Computed values

Q: What does r2SCAN+rVV10 give for K2MgTe2 in Ibam?
A: The formation energy is -1.23 eV per atom.

In the lab, AlN (P63mc) shows a band gap of 6.28 eV (hexagonal, 0 K).
Task: estimate the HSE06 hybrid DFT result for wurtzite aluminium nitride in P6_3mc.
Answer: computed least direct gap 5.60 eV

Task: estimate the r2SCAN meta-GGA result for the (101) surface of NaLi2In6 in Immm.
Answer: work function 3.17 eV

Experiment gives SrWO4 (I41/a) a bulk modulus of 63 GPa (scheelite, powder, ADXRD in diamond-anvil cell).
Task: estimate the r2SCAN+rVV10 result for scheelite SrWO4 in I41/a.
Answer: bulk modulus 78 GPa

Q: What does r2SCAN+rVV10 give for Co4ZnGa11 in P2/m (remark: 52% if the elements aren't told apart)?
A: The share of the equilibrium shape on its main form of face is 28 %.

Q: What does DFT (PBEsol) give for ScRhSb in Pnma?
A: The density is 7.97 g/cm³, the energy above competing phases is 22 meV/atom and the states at Fermi level is 0.48 per eV per atom.

Task: estimate the r2SCAN meta-GGA result for a (211)-oriented surface of Y2Rh2In in P4/mbm.
Answer: work function 3.61 eV

Q: What does r2SCAN meta-GGA give for W3Mo5 in Pmm2?
A: The magnetic moment is 0.00 μB per atom.

Task: estimate the a search for surface states (r2SCAN+rVV10) result for Ba2Ge2Te5 in Pna2_1 (face: (1 0 0)).
Answer: computed part of the gap that surface states fill 0.04 eV, computed reach of filled surface states into the gap 0.04 eV and computed reach of empty surface states into the gap 0.00 eV

Q: What does HSE06 hybrid DFT give for SrCu2S2 in P-3m1?
A: The computed band gap is 2.17 eV.

Q: What does r2SCAN+rVV10 give for TiIn7Ga8Sb16 in I-42m?
A: The density is 5.57 g/cm³, the energy above competing phases is 63 meV/atom and the cohesive energy is 3.05 eV/atom.

Q: What does r2SCAN meta-GGA give for Sc2In4O9 in P-3c1?
A: The density is 6.18 g/cm³, the energy above competing phases is 41 meV/atom and the cohesive energy is 5.34 eV/atom.

Task: estimate the r2SCAN meta-GGA result for the (010) surface of CaMg3Cu in Cmmm.
Answer: surface energy 0.71 J/m²

Task: estimate the r2SCAN meta-GGA result for a (013)-oriented surface of Ca5Rh14B10 in Fmmm.
Answer: work function 3.64 eV

Q: What does r2SCAN meta-GGA give for Ru3Al2Ge in P-3m1?
A: The shear modulus is 121 GPa and the Young's modulus is 309 GPa.

Task: estimate the r2SCAN meta-GGA result for Ca7Sn16IrO32 in P1.
Answer: volume 15.2 Å³ per atom

Q: What does r2SCAN meta-GGA give for ScTa3N6 in P2_1/m?
A: The density is 10.22 g/cm³, the energy above competing phases is 112 meV/atom and the cohesive energy is 7.01 eV/atom.

Task: estimate the r2SCAN meta-GGA result for Ti8W56Ga in R3m (no spin).
Answer: density 17.29 g/cm³, cohesive energy 7.42 eV/atom and states at Fermi level 0.413 per eV per atom

Q: What does the study of doping limits (r2SCAN+rVV10, against HSE06's band edges) give for CoZr6Cl15 in Im-3m?
A: The n-type doping limit below the conduction-band bottom is -0.806 eV and the p-type doping limit above the valence-band top is -0.62 eV.

Task: estimate the r2SCAN meta-GGA result for AgGe2Si21O48 in P1.
Answer: density 2.93 g/cm³ and cohesive energy 6.13 eV/atom

Q: What does r2SCAN meta-GGA give for pyrochlore yttrium dititanate (face: (0 0 1))?
A: The surface energy of the lowest termination of (001) is 1.318 J/m².

Q: What does r2SCAN meta-GGA give for a (210)-oriented surface of B2 zirconium cobalt?
A: The work function is 3.77 eV.

Task: estimate the r2SCAN meta-GGA result for GdAg3 in Pmmn.
Answer: bulk modulus 82 GPa

Task: estimate the r2SCAN meta-GGA result for YPd2In2 in P2_1/m.
Answer: mean energy of a set of vacancies 1.14 eV

Task: estimate the HSE06+TS (on r2SCAN+D4's structures) result for α-molybdic anhydride (scheme: MBD-FI, parts: layers).
Answer: exfoliation energy in HSE06+TS 32.52 meV/Å²

Task: estimate the r2SCAN meta-GGA result for La4Ni3O10 (La-4310) in I4/mmm (remark: the magnetic order is undecided).
Answer: largest atomic moment 1.27 μB, magnetisation 0.05 T, size of the spin polarisation at Fermi level 24 % and lead of parallel spins over the best other order -6 meV per magnetic atom

Task: estimate the r2SCAN meta-GGA result for Zn16Si7CO40 in Cm.
Answer: volume 13.3 Å³ per atom

Q: What does the study of doping limits (r2SCAN, against HSE06's band edges) give for Pb4SnTeS4 in R3m?
A: The n-type doping limit below the conduction-band bottom is 0.159 eV and the p-type doping limit above the valence-band top is -0.03 eV.

Q: What does r2SCAN meta-GGA give for CuAl8 in I4/mmm?
A: The computed band gap is 0.00 eV.

In experiments on CrGeTe3 (R-3), the band gap is 0.6 eV (indirect, approximate).
Q: What does r2SCAN+rVV10 give for CrGeTe3 in R-3?
A: The computed band gap is 0.59 eV.

Task: estimate the r2SCAN+rVV10 result for Sr3Sb4 in Fdd2.
Answer: magnetic moment 0.00 μB per atom

Task: estimate the r2SCAN+rVV10 result for Rb2BaCl6 in P-1.
Answer: bulk modulus 20 GPa